First-principles data

formula & symmetry & system & theory & remark & result & experiment \\
\hline
white tin (Sn) & - & +3% biaxial strain in the (001) plane & PBE+SOC & - & calculated bandgap 0.00 eV & unstrained Sn (I41/amd): band gap 0 eV (a metal, no gap) \\
CoZnO2 & P-4m2, tetragonal & - & rigid-ion Morse (force field) & - & G_VRH 35.27 GPa; Young's modulus E in the Hill approximation 97.27 GPa & - \\
GeSn2N4 & I-42d, tetragonal & - & PBE0@PBE & - & calculated smallest valence-to-conduction band gap at the same k-point 2.044 eV & - \\
1T-NbSe2 & P-3m1 & -1.5% biaxial strain in the (0001) plane & r2SCAN+rVV10 & without LO-TO splitting & highest optical phonon frequency at Γ 317 cm^-1 & - \\
Cu6GaAlF12 & R-3m & - & PET-MAD-S 1.6 (machine-learned potential) & - & V/N 13.7 Å³ per atom & - \\
LaB3O6 & C2 & - & MACE-MPA-0 (machine-learned potential) & - & V/N 12.3 Å³ per atom & LaB3O6 (C2/c): volume 10.60 Å³/atom (diffraction) \\
Sr2ScTaO6 & P4/mmm, tetragonal & - & PBEsol & - & ρ 6.248 g/cm^3; average nearest-neighbor distance 2.129 Å; lattice parameter along the a axis 4.029 Å; unit-cell edge length c 8.141 Å; average distance from the Ta site to its 6 nearest neighbors 1.991 Å & - \\
ScGeBi3S7 & P3m1, trigonal & - & rev-vdW-DF2 & - & V/N 24.1 Å³ per atom & - \\
TiVSnS6 & - & two-dimensional (2D) nanosheet, +1% biaxial strain in its plane & PBEsol & - & average nearest-neighbor distance 2.389 Å; z_max − z_min of the atomic positions 2.913 Å; min. Ti–1NN distance 2.392 Å; first-shell Ti bond distance (max.) 2.457 Å & - \\
CsY2CuS4 & Cmcm & - & PET-MAD-S 1.6 (machine-learned potential) & - & formation enthalpy -1.94 eV/atom & - \\
CsCl-type CoAl & - & on the lattice of CoFe & WC & - & DOS within ~0.2 eV of EF 0.378 states/eV per atom; maximum local spin moment 0.000 μB & - \\
Ta6NbC7 & Immm & - & LDA & - & DOS within ~0.4 eV of EF 0.325 states/eV per atom & - \\
InAuP2 & P-4m2, tetragonal & on the lattice of InGaP2 & PET-MAD-S 1.6 (machine-learned potential) & without LO-TO splitting & highest optical phonon frequency at Γ 298 cm^-1 & - \\
SrBaHf2O6 & P4/mmm & +1.6% biaxial strain in the (110) plane & PBE & - & total energy per atom referenced to zero strain 6.856 meV per atom; average in-plane stress (σxx + σyy)/2 (tensile > 0) 4.817 GPa & - \\
rocksalt GaN & - & at 10 GPa & PBE & doubtful: it includes the strain energy of another functional's geometry & enthalpy relative to the P63/mmc phase 133.8 meV per atom & - \\
Ti2TaAg3 & P4/mmm & - & PBE & doubtful: it includes the strain energy of another functional's geometry & formation enthalpy 0.22 eV/atom & - \\
SmSbTe & P4/nmm & - & MACE-MPA-0 (machine-learned potential) & - & V/N 29.5 Å³ per atom & - \\
Tl2LiSbI6 & Fm-3m, cubic & on the lattice of Cs2LiSbI6 & r2SCAN & - & hole effective mass mh* harmonically averaged over directions 1.313 mₑ & - \\
Ta2O5 & Pmm2, orthorhombic & +2% biaxial strain in the (100) plane & PBE & - & first-shell O bond distance (max.) 2.275 Å; perpendicular strain ε⊥ along the (100) normal -0.331 % & - \\
Sc3TiN4 & Pm-3m & +3% uniaxial strain along [111], other dimensions held & SevenNet-0 (machine-learned potential) & - & total energy per atom referenced to zero strain 10.53 meV per atom; uniaxial stress (tension positive) 10.41 GPa & - \\
D03 Fe3Si & - & - & PBEsol & - & DOS within ~0.2 eV of EF 0.830 states/eV per atom; average vF 2.204 10⁵ m/s; spin polarisation of the electronic states near the Fermi level 4.00 %; maximum local spin moment 2.450 μB; intraband plasma frequency ωp (isotropic average) 3.876 eV; directionally averaged resistivity–mean free path product 9.643 10⁻¹⁶ Ω m² & ordered moment 2.2 μB (DO3, for Fe, Fe [B] site, 8 Fe neighbours) \\
HfGeO4 & Pmmn, orthorhombic & - & MACE-MPA-0 (machine-learned potential) & doubtful: it relaxed to a cell whose proportions differ from the given one's by over 8% & minimum optical phonon frequency ω_min at the Γ point (imaginary modes negative) -113.5 cm^-1 & - \\
Na2TaNbS6 & Fm-3m & - & PBE & - & V/N 22.6 Å³ per atom & - \\
NiCu2 & Fm-3m, cubic & - & PBEsol & doubtful & elastic tensor component C12 133.8 GPa; Hill-averaged Poisson ratio 0.472; longitudinal sound velocity vl (polycrystalline) 4.316 km/s & - \\